Simulation summary

Task: estimate the BLYP result for Ba2Ag in I4/mmm (remark: doubtful: it relaxed to a cell whose proportions differ from the given one's by over 8%).
Answer: electronic density of states near the Fermi level (within about 0.2 eV) 0.945 states/eV per atom, Fermi-surface average of v$_{F}$ 4.048 10⁵ m/s, modulus of rigidity (Hill average) 9.51 GPa, Hill Young's modulus E$_{H}$ 24.97 GPa, C$_{11}$ 36.89 GPa and C$_{12}$ 15.45 GPa

Q: What does DFT (PBEsol) give for Ba$_{3}$Sc$_{2}$WO$_{9}$ in P$\bar{3}$m1?
A: The Debye temperature from elastic constants is 501.6 K.

Task: estimate the HSE06 hybrid DFT result for In3AlO6 in P-6m2 (+1.6% uniaxial strain along [11-20]).
Answer: mean atomic volume 12.2 Å³ per atom

Task: estimate the rVV10 result for C$_{5}$As$_{4}$ in R3c.
Answer: C$_{13}$ 5.11 GPa, C$_{33}$ 22.50 GPa, C$_{44}$ 4.98 GPa and ν$_{VRH}$ 0.368

Q: What does r2SCAN+D4 give for BSiPN$_{4}$ in R3 (+4.5% biaxial strain in the (10-10) plane)?
A: The theoretical E$_{g}$ (direct) is 4.796 eV.

Q: What does SevenNet-l3i5+D3(BJ) (machine-learned potential) give for HfPtO$_{4}$ in I4$_{1}$md?
A: The B$_{0}$ is 227 GPa.

In the lab, unstrained AlAs (zinc blende, F-43m) shows a highest zone-centre phonon of 363 cm⁻¹ (Raman).
Task: estimate the r2SCAN meta-GGA result for AlAs (+3% uniaxial strain along [110], other dimensions held) (remark: without LO-TO splitting).
Answer: top zone-centre optical mode 351 cm⁻¹

Task: estimate the DFT (PBEsol) result for Heusler MnCo$_{2}$Ti (remark: without LO-TO splitting).
Answer: top zone-centre optical mode 267 cm⁻¹

Q: What does DFT (PBEsol) give for NaIrSe$_{2}$ in P$\bar{3}$m1 (remark: without LO-TO splitting)?
A: The top zone-centre optical mode is 227 cm⁻¹.

Task: estimate the PET-MAD-S 1.6 (machine-learned potential) result for PtHg$_{2}$Zn$_{3}$ in P4/mmm.
Answer: mean atomic volume 17.2 Å³ per atom

Task: estimate the DFT (PBEsol) result for HfTiMnRu in P4mm.
Answer: softest optical mode frequency at q = 0 (negative if unstable) 118.6 cm⁻¹

Q: What does MACE-MPA-0 (machine-learned potential) give for KSe8 in I4/mmm?
A: The softest optical mode frequency at q = 0 (negative if unstable) is -30.06 cm⁻¹.

Q: What does SevenNet-0 (machine-learned potential) give for ScTiCo4 in F-43m?
A: The formation energy per atom is -0.36 eV/atom.

Task: estimate the r2SCAN meta-GGA result for InVO$_{2}$ in R$\bar{3}$m (+4.5% shear strain between [0001] and [1-100]).
Answer: softest optical mode frequency at q = 0 (negative if unstable) 60.15 cm⁻¹

Q: What does B3PW91 give for CdHgSe2 in Cm (+0.75% biaxial strain in the (001) plane)?
A: The theoretical band gap is 0.86 eV.

Q: What does MACE-MPA-0 (machine-learned potential) give for Cs$_{2}$Pd$_{2}$PtSe$_{4}$ in Fmmm (+0.75% biaxial strain in the (010) plane)?
A: The mean atomic volume is 30.8 Å³ per atom.

Q: What does AM05 give for Zr$_{2}$InC in R3m (on the lattice of Nb2InC)?
A: The electronic density of states near the Fermi level (within about 0.2 eV) is 0.374 states/eV per atom and the Fermi-surface average of v$_{F}$ is 4.262 10⁵ m/s.

Q: What does r2SCAN meta-GGA give for BaNi$_{2}$As$_{2}$ in I4/mmm (on the lattice of BaRu2As2)?
A: The mean NN distance is 2.599 Å and the average of the 4 shortest interatomic distances from the Ni site is 2.361 Å.

Q: What does MEAM (force field) give for L12 FePt$_{3}$ in Pm$\bar{3}$m (+1.6% biaxial strain in the (001) plane) (remark: not the ground state)?
A: The softest optical mode frequency at q = 0 (negative if unstable) is 113.8 cm⁻¹.

Task: estimate the HSE06 hybrid DFT result for MoBr$_{3}$ in C2/m (on the lattice of MoCl3).
Answer: net magnetic moment μ 0.00 μB/atom

Task: estimate the SevenNet-0 (machine-learned potential) result for RuNi$_{7}$ in Fm$\bar{3}$m.
Answer: mean atomic volume 11.3 Å³ per atom

Q: What does HSE06+D3(BJ) give for Zr$_{2}$PtS$_{4}$Se$_{2}$ in C2/m?
A: The formation energy per atom is -1.31 eV/atom.

Q: What does DFT (PBEsol) give for Fe$_{3}$CuNi$_{2}$Ge$_{2}$ in Fmmm?
A: The formation energy per atom is -0.14 eV/atom.

Task: estimate the r2SCAN meta-GGA result for In3GaSeS3 in Pm.
Answer: formation energy per atom -0.68 eV/atom

Task: estimate the DFT (PBEsol) result for HfTiNb8 in Cmmm (+3% biaxial strain in the (010) plane).
Answer: maximum first-shell Nb–neighbour separation r$_{max}$ 3.365 Å and lattice strain Δd/d$_{0}$ of the (010) planes -4.379 %

Task: estimate the r2SCAN meta-GGA result for ordered In0.25Ga0.25Al0.5N in Pmm2.
Answer: static dielectric constant κ 9.5

Q: What does r2SCAN meta-GGA give for LiVF$_{6}$ in Fm$\bar{3}$m (remark: without LO-TO splitting)?
A: The top zone-centre optical mode is 695 cm⁻¹.

Q: What does HSE03+SOC give for NbRuIrCo in Pmmm (-0.8% biaxial strain in the (001) plane)?
A: The mean atomic volume is 13.5 Å³ per atom.

Experimentally, Sr2PbO4 (Pbam) has a volume of 15.47 Å³/atom (diffraction).
Task: estimate the DFT (PBEsol) result for Sr$_{2}$PbO$_{4}$ in Cmce.
Answer: mean atomic volume 16.0 Å³ per atom

Q: What does MACE-MPA-0 (machine-learned potential) give for Fe7Al2 in P-3m1?
A: The modulus of rigidity (Hill average) is 81.28 GPa, the Hill Young's modulus E$_{H}$ is 210.9 GPa, the C$_{11}$ is 307.3 GPa, the C$_{12}$ is 119.1 GPa, the C$_{13}$ is 92.84 GPa and the C$_{33}$ is 336.8 GPa.

Q: What does HSE12 give for CuAg$_{2}$O in C2/m?
A: The mean atomic volume is 14.0 Å³ per atom.

Task: estimate the DFT (PBEsol) result for Al5C3N in P63mc (-0.5% uniaxial strain along [11-20]).
Answer: softest optical mode frequency at q = 0 (negative if unstable) 80.40 cm⁻¹, mean clamped-ion dielectric constant 7.255 and direction-averaged n(0) 2.694